Calculated properties

1. ScInS2 in R-3m: PBEsol (remark: without LO-TO splitting) highest optical phonon frequency at Γ 317 cm-1
2. Mn2Pd3Ni in C2/m, -1.6% uniaxial strain along [010]: PBEsol density of states N(E) averaged over approximately EF ± 0.2 eV 0.729 states/eV per atom, spin polarization around the Fermi energy -12.55 %, largest single-site spin moment (m_max) 3.711 Bohr magnetons, E(ε) − E(0) 1.346 meV/atom, σ (uniaxial, tension positive) -1.862 GPa
3. Hf2SnV2Te10 in P-3m1: LDA density of states N(E) averaged over approximately EF ± 0.4 eV 0.629 states/eV per atom, spin polarization around the Fermi energy 43.56 %, largest single-site spin moment (m_max) 1.325 Bohr magnetons
4. Ba3SrFe2S9 in P3m1: WC (remark: not the ground state) density of states N(E) averaged over approximately EF ± 0.4 eV 0.826 states/eV per atom, largest single-site spin moment (m_max) 2.162 Bohr magnetons
5. Hf2TiTe6 in C2/m: r2SCAN+D3(BJ) a-axis lattice constant 17.82 angstrom, b-axis lattice constant 3.898 angstrom, lattice constant c 8.278 angstrom, volumetric mass density 7.099 g/cm³, mean distance to the closest neighbouring atom 2.824 angstrom, lattice parameter β (conventional cell) 107.8 deg
6. Na9NTe3 in Pm-3m: PBEsol+D3(BJ) ν (Hill average) 0.249, longitudinal wave velocity of the polycrystalline aggregate 3.882 km s⁻¹, transverse sound velocity vt of the polycrystalline aggregate 2.244 km s⁻¹, θD^el 257.6 K
7. CoPdPt in Imm2: EAM (force field) (remark: without LO-TO splitting) highest optical phonon frequency at Γ 225 cm-1
8. CoCu4Al5 in C2/m: PBEsol density of states N(E) averaged over approximately EF ± 0.2 eV 0.328 states/eV per atom, G_Hill 74.44 GPa, polycrystalline Young's modulus (Hill) 188.5 GPa, ν (Hill average) 0.266, longitudinal wave velocity of the polycrystalline aggregate 6.460 km s⁻¹, transverse sound velocity vt of the polycrystalline aggregate 3.648 km s⁻¹
9. calcium pyrotantalate in Fd-3m, +0.5% uniaxial strain along [110]: HSE06 volume per atom 13.0 A^3/atom; vs experiment: unstrained Ca2Ta2O7 (Fd-3m): volume = 12.67 Å³/atom (diffraction)
10. PbSnHgSe3 in Imm2: HSE06 (remark: doubtful: it includes the strain energy of another functional's geometry) formation enthalpy -0.35 eV per atom
11. L12 Fe3Ga in Pm-3m, -0.75% uniaxial strain along [111]: r2SCAN+SOC net spin moment 1.80 μB/atom
12. ZrMo3S6Te2 in P3m1: LAK density of states N(E) averaged over approximately EF ± 0.4 eV 0.215 states/eV per atom
13. zinc telluride in P6422, -1.2% biaxial strain in the (11-20) plane: HSE06 computed direct gap Eg,dir 1.265 eV, harmonic mean of the directional hole effective masses 0.212 m_e, E(ε) − E(0) 2.666 meV/atom, mean biaxial stress (tension positive) -1.263 GPa; vs experiment: unstrained ZnTe (F-43m): band gap = 2.26 eV; unstrained ZnTe (zincblende, F-43m): hole mass = 0.6 m_e
14. Hf4Zr2FeAs2 in Amm2: MS0 (remark: doubtful: it includes the strain energy of another functional's geometry) formation enthalpy -0.63 eV per atom
15. AgZnNbO4 in I-4: CHGNet 0.3.0 (machine-learned potential) B0 40 GPa
16. KYHfTiO6 in F-43m, at 8 GPa: PBEsol (remark: doubtful) harmonic mean of the directional hole effective masses 1.030 m_e